First-principles data

Calculations on V<sub>2</sub>Sn<sub>3</sub>S<sub>10</sub> (vanadium tin sulfide) (C2/m) with PBEsol+DMFT yield a largest paramagnetic-state d-shell local moment at long times of 0.584 Bohr magnetons, a maximum short-time (τ = 0) d-shell moment of 1.832 Bohr magnetons and a quasiparticle mass enhancement 1/Z of 1.471.

With PBEsol, we obtain for Bi<sub>2</sub>CuFeAg<sub>2</sub>O<sub>8</sub> (P-4) a highest spin magnetic moment among all atomic sites of 2.475 Bohr magnetons.

With r2SCAN, we obtain for In<sub>2</sub>ScAl<sub>2</sub>N<sub>5</sub> (indium scandium aluminum nitride) (I-4m2) (on the lattice of In2GaAl2N5) a calculated smallest direct gap of 1.729 eV.

Calculations on AgK<sub>5</sub>O<sub>2</sub>Se (P4/mmm) (+1% uniaxial strain along [001]) with PET-OMat-S+D3(BJ) (machine-learned potential) yield an E<sub>strain</sub> of 0.473 meV per atom and a uniaxial stress (+ tensile, − compressive) of 0.522 GPa.

With r2SCAN, we obtain for Rb<sub>3</sub>ClBr<sub>2</sub> (P-3m1) a cell volume per atom of 40 Å³ per atom.

With r2SCAN, we obtain for Cd2MgWO6 (P21/c) a formation enthalpy of -2.1 eV atom⁻¹.

With HSE06, we obtain for ordered NbMo<sub>2.5</sub>W<sub>2.5</sub> (P2/c) (+1% biaxial strain in the (001) plane) a calculated bandgap energy of 0.0 eV.

Calculations on CIF<sub>3</sub> (Cmc2<sub>1</sub>) (-0.75% biaxial strain in the (010) plane) with r2SCAN+D3(BJ) yield an E<sub>strain</sub> of 0.541 meV per atom and an avg. in-plane stress (+ = tension) of -0.152 GPa.

Calculations on ordered Cd<sub>0.5</sub>Zn<sub>0.5</sub>O (P3m1) (+1% uniaxial strain along [1-100]) with PBEsol yield an E<sub>strain</sub> of 0.283 meV per atom and a uniaxial stress (+ tensile, − compressive) of 0.723 GPa.

With vdW-DF3-opt2, we obtain for MgSc<sub>2</sub>Ru intermetallic (P4/mmm) a Debye temperature from elastic constants of 351.4 K.

With r2SCAN0+SOC, we obtain for MgBi<sub>2</sub>O<sub>4</sub> (magnesium bismuth oxide) (C2/m) (at 3 GPa) a calculated smallest direct gap of 4.311 eV.

With PBEsol, we obtain for Ga2Al6N6AsP (Cm) (+1% uniaxial strain along [100]) a cell volume per atom of 13 Å³ per atom.

With rigid-ion Morse (force field), we obtain for NiTiO<sub>3</sub> (nickel titanium oxide) (R32) (remark: not the ground state) a cell volume per atom of 10 Å³ per atom. Measurements on NiTiO3 (R-3) find a volume of 10.08 Å³/atom (diffraction).

Calculations on MoTe2F (R-3m) with PET-OMat-S (machine-learned potential) yield a cell volume per atom of 23 Å³ per atom.

With r2SCAN, we obtain for PdPtB (palladium platinum boride) (P2/m) a minimum distance from B to its nearest neighbors of 2.108 Å and a longest B bond length in the first coordination shell of 2.192 Å.

Calculations on Gd<sub>7</sub>Cu<sub>8</sub>Ge<sub>10</sub> (gadolinium copper germanide) (Cmmm) with PBE+U yield a total magnetic moment per atom of 2.0 μB/atom.

Calculations on C<sub>6</sub>HCl<sub>2</sub>N<sub>3</sub>O<sub>6</sub> (C2) (at 1.5 GPa) with r2SCAN+D3(BJ) yield a cell volume per atom of 12 Å³ per atom.

Calculations on FeNiSe<sub>4</sub> (iron nickel selenide) (P2<sub>1</sub>/c) with PET-OMat-S (machine-learned potential) yield a G<sub>Hill</sub> of 64.02 GPa, a Hill Young's modulus E<sub>H</sub> of 159.6 GPa, a VRH Poisson's ratio of 0.246, a longitudinal wave velocity of the polycrystalline aggregate of 5.184 km s⁻¹, an isotropic aggregate V<sub>S</sub> of 3.007 km s⁻¹ and a Debye temperature from elastic constants of 387.7 K.

Calculations on ordered Cs<sub>0.75</sub>Na<sub>0.25</sub>Te (Immm) (+0.8% uniaxial strain along [001]) with LAK yield a calculated bandgap energy of 0.8 eV.

With r2SCAN, we obtain for Bi<sub>3</sub>RuFe<sub>2</sub>O<sub>9</sub> (bismuth ruthenium iron oxide) (P-3m1) a formation enthalpy of -1.2 eV atom⁻¹.

With r2SCAN, we obtain for LaFeO<sub>3</sub> (lanthanum iron oxide) (R-3c) a total magnetic moment per atom of 1.0 μB/atom. Experimentally, LaFeO3 (orthorhombic perovskite, Pnma) has a saturation moment per atom of 0.0088 μB (single crystal, in a saturating field, weak ferromagnetic moment of canted antiferromagnet, bulk).

Calculations on InNaCs<sub>2</sub>ClF<sub>5</sub> (I4mm) with HSE06 yield a formation enthalpy of -2.6 eV atom⁻¹.

Calculations on Si<sub>2</sub>BGe (C2/m) with r2SCAN (remark: doubtful: a label or description may not fit the structure that was computed) yield a density of 3.274 g cm⁻³, a mean nearest-neighbor separation of 2.182 Å and an average B-site bond length (4 nearest neighbors) of 2.083 Å.

With PET-OMat-S (machine-learned potential), we obtain for Ta2Rh3 (I4/mmm) (remark: without LO-TO splitting) a highest Γ-point phonon frequency of 218 cm-1.

Calculations on CoCuSb (cobalt copper antimonide) (F-43m) with LDA+SOC yield a density of states N(E) averaged over approximately E<sub>F</sub> ± 0.2 eV of 0.911 states/eV per atom.

Calculations on Ca<sub>2</sub>NiN<sub>2</sub> (calcium nickel nitride) (I4/mmm) (+2.4% shear strain between [001] and [110]) with r2SCAN yield a calculated bandgap energy of 0.9 eV.

With MS2, we obtain for Sn<sub>2</sub>Hg<sub>2</sub>STe<sub>3</sub> (Pmmm) a density of states N(E) averaged over approximately E<sub>F</sub> ± 0.2 eV of 0.363 states/eV per atom.

With HSE06+D3(BJ), we obtain for Pt4SSe6Te (P3m1) (remark: doubtful: it relaxed to a cell whose proportions differ from the given one's by over 8%) a density of states N(E) averaged over approximately E<sub>F</sub> ± 0.4 eV of 0.203 states/eV per atom.

With PBEsol, we obtain for ScVO<sub>3</sub> (scandium vanadium oxide) (Pnma) (+1% uniaxial strain along [010], other dimensions held) a highest spin magnetic moment among all atomic sites of 1.513 Bohr magnetons, an E<sub>strain</sub> of 0.818 meV per atom and a uniaxial stress (+ tensile, − compressive) of 2.574 GPa.

With mBEEF, we obtain for F₆NaRh (R-3) a near-E<sub>F</sub> spin polarization of -100 % and a highest spin magnetic moment among all atomic sites of 1.205 Bohr magnetons.

Calculations on ScNiCr<sub>2</sub>O<sub>6</sub> (scandium nickel chromium oxide) (R3) (-1.2% uniaxial strain along [11-20]) with MACE-MPA-0 (machine-learned potential) yield a cell volume per atom of 10 Å³ per atom.

With PET-OMAD-S (machine-learned potential), we obtain for ZrNb<sub>2</sub>MoSi<sub>4</sub> (zirconium niobium molybdenum silicide) (R-3m) a cell volume per atom of 17 Å³ per atom.